Computed values

Formula & Symmetry & Case & Theory & Calculated energy band gap [eV] & measured \\
\hline
Au1 Ge2 Zr1 (101) & P4/nmm, #129 & film 14.4 angstroms in thickness & PBEsol & 0.0 & - \\
MnNi2Al3 & P4/mmm & (110) surface, 7.9 Å film & HSE12 & 0.0 & - \\
ordered BiOBr$_{0.5}$I$_{0.5}$ & P4mm, #99 & - & HSE06+D3(BJ) & 2.3 & BiOBr0.5I0.5 (alloy, P4/nmm): band gap 1.81 eV (diffuse-reflectance absorption edge) \\
Cs2OsO2F4 & C2/m & (010) surface, 6.3 Å film & r2SCAN & 1.6 & - \\
Mo2 Nb1 W3 (110) & Imma, #74 & film 8.1 angstroms in thickness & HSE06 & 0.0 & - \\
Ca2 In1 Pd4 Sn1 & - & (10-10)-oriented film, roughly 8 Å in thickness, outermost Ca sites occupied by Eu & HSE12s & 0.0 & - \\
B1 C1 Na1 & P-6m2, #187 & - & GAM & 0.6 & - \\
ZnO & I4/m & (110) surface, 5.8 Å film & vdW-DF2 & 1.5 & bulk ZnO (phase not stated): band gap 3.2 eV (near room temperature) \\
Ba1 Fe2 H6 (10-11) & P6/mmm, #191 & film 6.2 angstroms in thickness & HISS & 0.0 & - \\
Ge1 Pd1 Pt1 (100) & P4/nmm, #129 & film 7.7 angstroms in thickness & HSE06 & 0.0 & - \\
Ge1 Hg1 Sb2 (110) & I-42d, #122 & film 4.5 angstroms in thickness & GAM & 0.5 & - \\
Ag1 Pd8 Zn2 & Immm, #71 & - & HSEsol & 0.0 & - \\
Cu4 Ni1 (110) & I4/m, #87 & film 11.9 angstroms in thickness & r2SCAN & 0.0 & bulk Cu0.8Ni0.2 (alloy): band gap 0 eV (metallic, no gap) \\
Cu1 La3 (100) & Imm2, #44 & film 3.6 angstroms in thickness & r2SCAN & 0.0 & - \\
Hf2 N3 Ti2 (001) & C2/m, #12 & film 15.2 angstroms in thickness & PBEsol & 0.0 & - \\
N4 V2 Zr1 & Cmcm, #63 & - & r²SCAN+D3(BJ) & 0.0 & - \\
Al2 Ca1 O4 (010) & P2$_1$/m, #11 & film 5.7 angstroms in thickness & PBEsol & 3.8 & - \\
Ca8 Ga2 Si1 & C2/m, #12 & - & WC & 0.0 & - \\
Hf1 Mn2 Nb1 (110) & Fm-3m, #225 & film 8.7 angstroms in thickness & mBEEF & 0.0 & - \\
Ag1 B1 Hg2 Se4 (100) & I-4, #82 & film 8.6 angstroms in thickness & HSE06 & 1.4 & - \\
C1 Sc2 Se1 (11-20) & R3m, #160 & film 5.6 angstroms in thickness & HSE06 & 1.6 & - \\
Ti6GaN & R-3 & - & HSE06 & 0.0 & - \\
Ga3 Sr2 Zn6 & - & (10-10)-oriented film, ~13 Å thick, indexed on the ordered crystal's axes & HSE06 & 0.0 & - \\
Ag2 Al5 Co2 Rh1 & Amm2, #38 & - & SCAN & 0.0 & - \\
CsRbCa2As2 & P4mm & - & HSE06 & 2.0 & - \\
Ag3 As1 S4 & I-42m, #121 & - & HSE06 & 1.6 & - \\
Nb3SBr7 & P3m1 & sheet, 1 layer & HSE12s & 1.6 & - \\
Ni2 W1 (10-10) & P6/mmm, #191 & film 14.0 angstroms in thickness & PBEsol & 0.0 & - \\
La1 Pd1 Pt4 & P6/mmm, #191 & - & PBEsol & 0.0 & - \\
Ag1 Al2 Si1 Sr1 (100) & Imm2, #44 & film 4.2 angstroms in thickness & HISS+SOC & 0.0 & - \\
Ir2 Nb1 Ti1 Y1 & I-4m2, #119 & - & r2SCAN & 0.0 & - \\
Au1 Cu1 Ga1 Sc1 (110) & F-43m, #216 & film 4.5 angstroms in thickness & r²SCAN+SOC & 0.0 & - \\